DFT results

wurtzite ZnTe (P63mc), -3.6% biaxial strain in the (0001) plane / HSE06@PBE / theoretical band gap: 2.18 eV [experimental value: ZnTe (P63mc): band gap = 2.3 eV (nanostructure, micro-photoluminescence of single nanowires at room temperature)]
zinc-blende InP (F-43m), -0.5% uniaxial strain along [111] / PBE+D3(BJ) / theoretical band gap: 0.63 eV [experimental value: unstrained InP (zinc-blende, F-43m): band gap = 1.29 eV]
Ni2Al3 (P-3m1), lattice fixed to that of Pt2Al3 / DFT-r2SCAN / resistivity times mean free path, ρλ (along c): 24.17 10⁻¹⁶ Ω m²
LiBaAs (P6_3/mmc) / DFT (LDA) / elastic constant C13: 26.89 GPa / elastic constant C33: 63.34 GPa / elastic constant C44: 33.81 GPa / Poisson's ratio (Hill average): 0.207 / longitudinal speed of sound in a polycrystal: 4.209 km/s / transverse speed of sound in a polycrystal: 2.559 km/s
diamond (C), biaxially strained by +2% in the (001) plane, cell otherwise fixed / PBE+D3(BJ) / energy relative to the unstrained cell: 15.67 meV/atom / mean in-plane stress, positive in tension: 21.32 GPa
ScN (P6_3mc), lattice fixed to that of GaN / PET-MAD-S 1.6 (machine-learned potential) / elastic constant C11: 371.8 GPa / elastic constant C12: 353.5 GPa / elastic constant C13: 355.8 GPa / elastic constant C33: 275.7 GPa / elastic constant C44: 21.67 GPa
AlB2-type NbB2 (P6/mmm) / DFT-PBEsol / elastic constant C13: 193.3 GPa / elastic constant C33: 471.7 GPa / elastic constant C44: 235.9 GPa / Poisson's ratio (Hill average): 0.205 / longitudinal speed of sound in a polycrystal: 9.276 km/s / transverse speed of sound in a polycrystal: 5.649 km/s
InBN2 (P-4m2) / PET-OMat-S (machine-learned potential) / volume: 10.2 Å³/atom
Al (Fm-3m) / DFT-r2SCAN / resistivity at 300 K: 2.1 μΩ cm [experimental value: resistivity = 2.6 μΩ cm (fcc, 273 K)]
TiTaCu2 (P4/mmm) / PET-OMat-S (machine-learned potential) / bulk modulus: 156 GPa
hexagonal WN (P-6m2) / DFT-PBE / elastic Debye temperature: 488.3 K
MgGeN2 (R-3m) / PET-MAD-S 1.6+D3(BJ) (machine-learned potential) (remark: without LO-TO splitting) / highest zone-center phonon: 745 cm-1